Calculated properties

formula	space group	system	method	remark	result	experimental value
wurtzite MgS	P63mc	-	GW (G₀W₀@PBE)	-	computed smallest direct gap 5.076 eV	-
BN	F-43m	biaxial ε∥ = +1%, (111) plane	DFT (PBEsol)	-	me* 0.38 m_e	-
Li2PdO2	Immm	-2.25% strain along [010], no Poisson relaxation	LAK	-	ΔE vs. the undeformed cell 3.056 meV atom⁻¹; tension-positive uniaxial stress -3.159 GPa	-
alpha-Ca	-	at 1.5 GPa	DFT (PBEsol)	-	B0 22 GPa	Ca (Fm-3m) at ambient pressure: bulk modulus = 17.5 GPa (298 K)
NaTaP2	R-3m	-	BLYP	-	N(E) within ~0.2 eV of EF 0.304 states/eV per atom; mean Fermi velocity ⟨vF⟩ 5.173 10⁵ m/s	-
GaAl2N3	I-4m2	-	DFT (PBEsol)	-	formation energy -1.18 eV/atom	-
AuCu3-type ScGa3	-	-	WC	-	V/N 16.7 Å^3/atom	volume = 17.17 Å³/atom (diffraction)
B2 MgAg	Pm-3m	+1.5% biaxial strain in the (001) plane	EAM (force field)	without LO-TO splitting	highest Γ-point phonon frequency 240 cm^-1	-
rock-salt CsF	Fm-3m	-	DFT-LDA	-	direction-averaged hole mass mh (harmonic mean) 1.554 m_e	-
CsCl-type MgLa	-	uniaxially strained by -1% along [001]	DFT (r2SCAN)	-	phonon-limited in-plane resistivity ρab at 300 K 59.94 uOhm cm; phonon-limited electrical resistivity ρc at 300 K 62.19 uOhm cm; λep 0.646; electronic MFP λe (T = 300 K) 2.905 nm	-
CsCl-type LaCd	Pm-3m	-	DFT (PBEsol)	-	B0 51 GPa	-
MoCoCu2	P4mm	using the TiCoCu2 cell parameters	DFT-LDA	-	total magnetic moment per atom 0.00 μB/atom	-
TaMo3N4	P-6m2	-	MACE-MPA-0 (machine-learned potential)	-	formation energy -0.55 eV/atom	-
ferroelectric NaNO2	-	+0.75% [010]/[100] shear strain	DFT (r2SCAN)	-	mean distance to the closest neighbouring atom 1.555 Å; maximum distance from Na to its first-shell neighbors 2.550 Å	-
half-Heusler MgPtSb	-	-	PET-OMAD-S (machine-learned potential)	without LO-TO splitting	highest Γ-point phonon frequency 239 cm^-1	-
InBPSb	R3m	-	PBE+rVV10L	-	direction-averaged hole mass mh (harmonic mean) 0.137 m_e	-
Heusler YCu2In	Fm-3m	-	DFT (PBEsol)	-	formation energy -0.35 eV/atom	-
C54 TiSi2	Fddd	+0.75% uniaxial strain along [010]	DFT (r2SCAN)	-	V/N 14.1 Å^3/atom	unstrained TiSi2 (Fddd): volume = 14.14 Å³/atom (diffraction)
TiSi2C3	P3m1	biaxial ε∥ = +1.5%, (0001) plane	DFT (PBEsol)	-	lowest optical phonon frequency at Γ (imaginary shown as negative) 137.3 cm^-1; orientation-averaged phonon thermal conductivity at 300 K 112.9 W/(m·K); lattice contribution to the thermal conductivity normal to the c axis at 300 K 140.2 W/(m·K); lattice thermal conductivity κL along c at 300 K 58.35 W/(m·K); orientation-averaged phonon thermal conductivity at 300 K for isotopically pure material 127.0 W/(m·K)	-
Ti2InN	P63/mmc	-	DFT (r2SCAN)	-	ρ(300 K) 34.0 uOhm cm	-
L10 AuCu	P4/mmm	-	DFT (PBEsol)	-	V/N 14.2 Å^3/atom	volume = 14.39 Å³/atom (diffraction)
NaLi2P	Fm-3m	-	DFT-LDA	-	me* 0.30 m_e	-
ordered Sc0.5Ga0.5N	P3m1	at 10 GPa	LDA (VWN)	-	computed bandgap energy 2.38 eV	-
NiS	P4_2/mmc	-	DFT-LDA	-	computed bandgap energy 0.00 eV	NiS (hexagonal NiAs-type, low-temperature phase, P63/mmc): band gap = 0.15 eV (single crystal, optical reflectivity)